Within BLYP, ordered In$_{0.5}$Ga$_{0.5}$AlBSb$_{3}$ (Cm, no. 8) is found to have an electronic density of states near the Fermi level (within about 0.4 eV) of 0.075 states/eV per atom.
Within HSE06, YRhIn$_{2}$ (Cmcm, no. 63) is found to have a min. optical phonon freq. at Γ (imag. as negative) of 82.55 cm^-1.
Pb$_{3}$Sn$_{2}$S$_{3}$Se$_{2}$ (R3m, no. 160) (at 1 GPa) was studied in HSE06, where its calculated bandgap equals 0.26 eV.
Within r2SCAN, RuSn$_{2}$ (I4/mcm, no. 140) (-1.6% biaxial strain in the (100) plane) is found to have a lattice constant c of 5.675 angstrom, a ρ of 9.772 g/cm³, an average nearest-neighbor distance of 2.765 angstrom, a shortest Sn nearest-neighbour distance of 2.765 angstrom, a distance from Sn to its farthest first-shell neighbor of 3.539 angstrom and a relative change in the (100) interplanar spacing of 1.200 %. In experiments on unstrained RuSn2 (I4/mcm), a = 6.389, c = 5.693 Å (diffraction).
ZrSnTe$_{4}$ (I$\bar{4}$, no. 82) (on the lattice of TiSnTe4) was studied in HSE06, where its calculated bandgap equals 0.74 eV.
Pt$_{4}$AgTi$_{3}$Cu$_{2}$ (Pmmm, no. 47) was studied in BLYP (remark: doubtful: it includes the strain energy of another functional's geometry), where its ΔH$_{mix}$ relative to Pt$_{4}$AgCu$_{5}$ (Pmmm) and Pt$_{4}$AgTi$_{5}$ (Pmmm) equals -101.7 meV per atom.
Hf$_{3}$NbN$_{3}$ (R3m, no. 160) was studied in optB88-vdW, where its electronic density of states near the Fermi level (within about 0.2 eV) equals 0.457 states/eV per atom.
ordered Mg$_{0.5}$Zn$_{0.5}$Se (R$\bar{3}$m, no. 166) was studied in WC (remark: without LO-TO splitting), where its highest-frequency Γ mode without LO–TO splitting equals 280 cm^-1.
Within PET-OMat-S (machine-learned potential), RuCoNiAl3 (P4mm) is found to have a volume of 12.5 Å³/atom.
YLaSi$_{2}$ (Amm2, no. 38) was studied in LDA, where its volume equals 22.7 Å³/atom.
TaNb$_{2}$N$_{3}$ (Imm2, no. 44) was studied in PBEsol, where its volume equals 10.7 Å³/atom.
Within vdW-DF3-opt1, CsNaTe (P$\bar{6}$m2, no. 187) (remark: without LO-TO splitting) is found to have a highest-frequency Γ mode without LO–TO splitting of 190 cm^-1.
BiAlSb$_{2}$S$_{6}$ (R3m, no. 160) was studied in rVV10, where its calculated minimum direct energy gap equals 0.660 eV.
Within PBEsol, Nb$_{2}$C (P$\bar{3}$m1, no. 164) (-1.2% uniaxial strain along [0001]) is found to have a volume of 13.7 Å³/atom.
Within r2SCAN, Ru$_{2}$CoAl$_{3}$ (P$\bar{3}$m1, no. 164) is found to have an a-axis lattice constant of 4.152 angstrom, a lattice constant c of 5.091 angstrom, a ρ of 7.471 g/cm³ and an average nearest-neighbor distance of 2.514 angstrom.
ordered Ta$_{0.5}$Nb$_{0.5}$W$_{0.5}$Mo$_{0.5}$ (I4/mmm, no. 139) was studied in r2SCAN, where its formation energy from the elements equals -0.12 eV per atom.
Cu$_{2}$MgTiS$_{2}$Se$_{2}$ (Fmm2, no. 42) was studied in MS0, where its calculated bandgap equals 0.93 eV.
Within PBEsol, AlBAs$_{2}$ (R3m, no. 160) is found to have a min. optical phonon freq. at Γ (imag. as negative) of 84.83 cm^-1, a directionally averaged lattice thermal conductivity κ$_{L}$ at 300 K of 56.09 W/mK, an in-plane (⊥ c) lattice thermal conductivity at 300 K of 60.33 W/mK, a c-axis lattice thermal conductivity at 300 K of 47.63 W/mK and an isotropic average of the lattice thermal conductivity tensor at 300 K in the absence of isotopic disorder of 56.65 W/mK.
Cd$_{2}$MgSeTe$_{2}$ (Imm2, no. 44) was studied in r2SCAN, where its electron effective mass equals 0.13 m0.
Within HSE12s, ZrIrCoAl (F$\bar{4}$3m, no. 216) is found to have a calculated bandgap of 0.00 eV.
Within rSCAN, TiRu$_{2}$P$_{2}$ (I4/mmm, no. 139) is found to have an electronic density of states near the Fermi level (within about 0.2 eV) of 0.511 states/eV per atom.
SrTi$_{2}$C$_{2}$ (I4/mmm, no. 139) was studied in MACE-MPA-0 (machine-learned potential), where its min. optical phonon freq. at Γ (imag. as negative) equals 24.96 cm^-1.
SnPbS$_{4}$ (P3m1, no. 156) (2 + 2 superlattice) was studied in rev-vdW-DF2, where its volume equals 23.6 Å³/atom.
Ti3WRu4 (P4/mmm) was studied in PBEsol, where its min. optical phonon freq. at Γ (imag. as negative) equals 79.15 cm^-1.
Within optB86b-vdW, Th$_{3}$N$_{4}$ (R$\bar{3}$m, no. 166) is found to have a formation energy from the elements of -1.82 eV per atom. When Th3N4 (R-3m) is measured, the formation enthalpy is -1315 kJ/mol (298.15 K, National Bureau of Standards evaluation of thermochemical measurements).
Within PBEsol, AlPO2S2 (P1) is found to have a hole conductivity effective mass (directional harmonic mean) of 1.271 m0, a shear modulus (VRH average) of 19.70 GPa, a VRH-averaged elastic modulus E of 47.12 GPa, a Poisson's ratio from the Hill-averaged bulk and shear moduli of 0.196 and a longitudinal wave velocity of the polycrystalline aggregate of 4.815 km s⁻¹.
Within PBEsol, CaMgAu$_{2}$ (P4/mmm, no. 123) (+1.2% shear strain between [100] and [001]) is found to have a min. optical phonon freq. at Γ (imag. as negative) of 62.53 cm^-1.
SO$_{2}$ (Aea2, no. 41) was studied in optB88-vdW, where its volume equals 17.2 Å³/atom. Experiment gives it a volume of 18.45 Å³/atom (143 K, diffraction).
Within MACE-MPA-0 (machine-learned potential), TiNb5Fe4Pd2 (I4/mmm) is found to have a formation energy from the elements of -0.18 eV per atom.
Mg$_{2}$BeZn$_{3}$Te$_{6}$ (P3m1, no. 156) was studied in LDA, where its hole conductivity effective mass (directional harmonic mean) equals 0.277 m0.
ZrRuNiGa (F$\bar{4}$3m, no. 216) was studied in LDA, where its electronic density of states near the Fermi level (within about 0.2 eV) equals 0.694 states/eV per atom and its mean carrier speed at the Fermi energy equals 3.586 10⁵ m/s.
Within PET-OMat-S (machine-learned potential), Mg5S2SeTe2 (Cm) is found to have a formation energy from the elements of -1.14 eV per atom.